N$_{5}$ScZr$_{4}$ (I4/m); HSE; average DOS within approximately ±0.2 eV of the Fermi level: 0.232 states/eV per atom
Fe$_{2}$PdZr$_{5}$ (I4/mcm), $\mathrm{Ni_{Fe}}$, sublattice concentration 1/8; GGA-PBEsol; substitutional energy: -0.4 eV
Ga$_{3}$ZnZr$_{2}$ (R-3m), $\mathrm{Hf_{Zr}}$, sublattice concentration 1/8; PET-MAD-S 1.6 (machine-learned potential); substitutional energy: 0.4 eV
MoV$_{3}$ (Fm-3m), $\mathrm{Ti_{Mo}}$, sublattice concentration 1/8; GGA-PBEsol; substitutional energy: 0.5 eV
CoCrPt$_{2}$ (I4/mmm); r²SCAN (remark: not the ground state); ΔH$_{f}$: -0.2 eV per atom
(110)-oriented Al$_{3}$AuRu$_{2}$ surface (P4/mmm), 4.3 Å thick layer; PBEsol+DMFT; largest lasting magnetic moment of any d shell in the paramagnetic regime: 0.220 Bohr magnetons; largest instantaneous d-shell moment m$_{inst}$: 1.437 Bohr magnetons; quasiparticle mass enhancement factor m*/m$_{b}$: 1.236
CaPPt$_{3}$ (I4mm), neutral $\mathrm{P_{i}}$, 25 atoms per supercell; r²SCAN; largest displacement of a host atom: 0.913 Å
(100)-oriented Rh$_{3}$Ru surface (I4/mmm), 3.8 Å thick layer; GGA-PBEsol; surface energy σ: 2.9 J/m²
Au$_{2}$Te$_{2}$Y$_{7}$ (Imm2), $\mathrm{Cl_{Te}}$ (8-fold site), sublattice concentration 1/6; r²SCAN; average DOS within approximately ±0.4 eV of the Fermi level: 0.852 states/eV per atom
CZnZr$_{2}$, (001) surface slab, about 9 Å thick, orientation given in the ordered crystal's axes, with cadmium in place of the outermost zinc; GGA-PBEsol; work function Φ: 4.0 eV
Tl2Cu2GeTe4 (Fmm2), (110) surface, 8.3 Å film; HISS; valence band maximum below the vacuum level: 5.8 eV
Ag4SbAs3Se4 (Pm); r²SCAN; cell volume per atom: 27 A^3/atom
BeCu$_{2}$Se$_{4}$Sn (I-4), $\mathrm{Bi_{Sn}}$, sublattice concentration 1/4; r²SCAN; a-axis lattice constant: 5.615 Å; c-axis lattice parameter: 11.10 Å; average distance from the dopant site to its 4 nearest neighbors: 2.753 Å; ΔV/V (per-atom volumes): 1.386 %
geikielite (MgTiO3) (R-3), Te substituting for Mg, 1 in 8; DFT-LDA; total magnetic moment per cell: 1.993 Bohr magnetons; maximum local spin moment: 0.290 Bohr magnetons
C$_{3}$MoSiTi (P3m1), neutral $\mathrm{Mo_{Ti}}$ (site 1 of 2), vs. pure elements, 48 atoms/cell; HSE (remark: doubtful: it includes the strain energy of another functional's geometry); formation energy E$_{f}$: 2.7 eV
MoS$_{4}$W (P-6m2), neutral $\mathrm{S_{W}}$, 24 atoms per supercell; HISS+SOC (remark: doubtful); calculated max. energy gap near E$_{F}$: 0.514 eV; calculated energy separation between the highest filled and lowest empty states: 0.514 eV; vs lab value: undoped MoS4W (alloy, P63/mmc): band gap 1.4 eV (photoluminescence at ambient conditions)